Simulation summary

Formula & Symmetry & Functional & Bulk elastic modulus [GPa] & experiment \\
\hline
Ho$_2$Rh$_6$B & Fm$\bar{3}$m & r²SCAN & 196 & - \\
WTeSe & P-3m1 & r²SCAN+D4 & 43 & - \\
wurtz-stannite Li$_2$CdSnS$_4$ & - & r²SCAN+rVV10 & 42 & - \\
Sr$_3$Zn$_8$ & Immm & r²SCAN & 45 & - \\
Fe$_3$Si (triiron silicide) & Pm$\bar{3}$m & r²SCAN & 169 & - \\
LaPtAg & Cmcm & r²SCAN & 81 & - \\
SrFe2OS2 & Pmmn & r²SCAN & 60 & - \\
Zr$_3$SnO$_8$ & P2 & PBEsol & 120 & - \\
AlGeTe & R$\bar{3}$m & r²SCAN+D4 & 30 & - \\
VAlB$_4$ & Immm & r²SCAN & 220 & - \\
TmVO$_3$ & Pnma & r²SCAN & 207 & - \\
ErRh2B2C & I4/mmm & r²SCAN & 218 & - \\
LiNbO3-type ZnSnO3 & R3c & r²SCAN & 195 & - \\
CaZn$_2$N$_2$ & P$\bar{3}$m1 & r²SCAN & 134 & - \\
Dy2O3 & P-3m1 & r²SCAN+rVV10 & 162 & Dy2O3 (Ia-3): bulk modulus = 150.6 GPa (polycrystal, sonic resonance) \\
BiSb$_3$Te$_6$ & R3m & r²SCAN+rVV10 & 31 & BiSb3Te6 (alloy, R-3m): bulk modulus = 39 GPa (ultrasonic pulse-echo) \\
Ag$_2$HgGeTeSe$_3$ & P1 & r²SCAN+rVV10 & 37 & - \\
Ti$_2$SiAsTe$_2$ & P$\bar{4}$m2 & r²SCAN+rVV10 & 52 & - \\
P$_2$Te$_2$O$_9$ & Cc & r²SCAN & 60 & - \\
CuBr$_2$ (cupric bromide) & C2/m & r²SCAN+rVV10 & 21 & - \\
Fe$_3$Se$_8$ & R$\bar{3}$ & r²SCAN & 50 & - \\
SrNiSi$_3$ & I4mm & r²SCAN & 97 & - \\
Ge2MoO5 & P21/c & r²SCAN+rVV10 & 21 & - \\
rhombohedral Sb2Te3 & R-3m & r²SCAN & 22 & bulk modulus = 36.1 GPa (alpha, rhombohedral, powder, equation of state from earlier experiments) \\